Computed values

HSE06@PBE predicts that an atomically thin sheet of In1 S1 in P6_3/mmc (layer count 3) has an EA of 4.49 eV.

DFT-r2SCAN predicts that the β-SiC (110) surface (7.7 Å thick hydrogen-passivated film) has an IP of 5.33 eV.

DFT-PBEsol predicts that Li1 Na1 Nb2 O6 in R3 has a length of lattice vector a of 5.339 Å and a cell parameter along the c axis of 13.81 Å.

WC predicts that the In1 Ni2 Sn1 (110) surface in Fm-3m (t_film = 9.0 Å) (remark: doubtful: it includes the strain energy of another functional's geometry) has a surface formation energy of 0.85 J/m2.

SevenNet-0 (machine-learned potential) predicts that the CaF2-type CoSi2 (111) surface (t_film = 18.4 Å) has a surface formation energy of 0.86 J/m2.

DFT-r2SCAN gives LaSnPb2 in P4/mmm a calculated energy gap of 0.00 eV.

DFT-PBE gives a neutral vacant Cu site (VCu) (next to 4 Al and 8 Pt) in Ag1 Al3 Cu3 Pt5 in P2/m (supercell of 24 atoms) an electronic density of states near the Fermi level (within about 0.4 eV) of 0.241 states/eV per atom.

HSEsol predicts that the w-BN (11-20) surface in P6_3mc (t_film = 10.2 Å) has an EA of 2.22 eV. In experiments on BN (cubic, F-43m), the electron affinity is -0.3 eV.

DFT-PBEsol gives In substituting for Si (6-fold site) in Ge3Si3N8 in Imm2 (1 in 6) a calculated width of the largest electronic gap close to E_F of 1.224 eV and a calculated HOMO-LUMO gap of 0.000 eV.

DFT-PBE predicts that rocksalt BaS has a V/N of 33.2 Å³ per atom. Experiment gives BaS (Fm-3m) a volume of 32.58 Å³/atom (diffraction).

DFT-r2SCAN predicts that the Ag (111) surface in Fm-3m (t_film = 4.7 Å) (remark: doubtful) has an electronic density of states near the Fermi level (within about 0.2 eV) of 0.285 states/eV per atom.

DFT-r2SCAN predicts that an atomically thin sheet of Ca1 Cl6 Mg2 has a length of lattice vector a of 3.764 Å, a b of 19.73 Å, a ⟨d_NN⟩ of 2.525 Å, a geometric thickness (center to center of the outermost atoms) of 2.855 Å and an average distance between Ca and its 6 nearest neighbours of 2.717 Å.

PET-OMat-S (machine-learned potential) gives the Cu1 In2 P1 S2 (100) surface in I-4m2 (t_film = 6.0 Å) a surface formation energy of 0.55 J/m2.

AM05 predicts that Ag2CuAl2 in Immm has an electronic density of states near the Fermi level (within about 0.2 eV) of 0.286 states/eV per atom.

r2SCAN+SOC gives the bcc In (111) surface (t_film = 8.8 Å) a calculated energy gap of 0.00 eV. As measured, bulk In (I4/mmm) has a band gap of 0 eV (a metal, no gap).

DFT-HSE06 gives Cd1 Hg8 S10 Zn1 in C222 a calculated energy gap of 0.68 eV.